| Formula | Symmetry | Theory | Volume [Å³ per atom] | measured |
|---|---|---|---|---|
| Al1 In2 Mg9 | #123 | r2SCAN meta-GGA | 21.7 | - |
| Mg2 N6 Ta1 Zr3 | #12 | r2SCAN meta-GGA | 11.2 | - |
| Pt7 Sb2 Sn1 | #139 | r2SCAN meta-GGA | 18.1 | - |
| Ge4 Nb3 Ni4 | #71 | r2SCAN meta-GGA | 14.0 | - |
| Cr2 K3 O8 Rb1 | #164 | r2SCAN meta-GGA | 18.6 | - |
| Ba1 Cu2 Eu1 P2 | #164 | r2SCAN meta-GGA | 21.3 | - |
| Rh1 Sn2 Sr3 | #62 | r2SCAN meta-GGA | 32.9 | - |
| Mg2 Rh3 Sb1 | #164 | r2SCAN meta-GGA | 15.2 | - |
| BaNiAtO6 | C2 | r²SCAN+U | 15.4 | - |
| Cl9 Cs3 Sn2 Sr1 | #164 | r²SCAN+rVV10 | 34.5 | - |
| Ca4 Cr1 N4 | #2 | r2SCAN meta-GGA | 15.1 | - |
| Ni2 Rh3 V3 | #71 | r2SCAN meta-GGA | 12.7 | - |
| titanium | #69 | r2SCAN meta-GGA | 17.6 | Ti (P63/mmc): volume 17.66 Å³/atom (diffraction) |
| Ca3Mg2Zn9 | Immm | r2SCAN meta-GGA | 19.2 | - |
| Ba1 Ge2 Mg1 Zn2 | #164 | r2SCAN meta-GGA | 21.9 | - |
| Ti4C2AsTe | P-6m2 | r2SCAN meta-GGA | 14.2 | - |
| Ag14Mn2Se9 | P-3 | r2SCAN meta-GGA | 22.5 | - |
| Br1 Fe1 I2 | #44 | r²SCAN+U+rVV10 | 34.2 | - |
| Li3ScSe3 | R-3 | r2SCAN meta-GGA | 20.4 | - |
| Bi2 Ca1 Pd7 | #139 | r2SCAN meta-GGA | 19.3 | - |
| C7H12N12O4S | P-1 | r²SCAN+rVV10 | 9.7 | - |
| potassium bromate | #160 | r2SCAN meta-GGA | 16.9 | volume 16.95 Å³/atom (diffraction) |
| BaGeV2O8 | P-3 | r2SCAN meta-GGA | 14.2 | - |
| Cr2 Cs2 O7 | #2 | r2SCAN meta-GGA | 20.2 | - |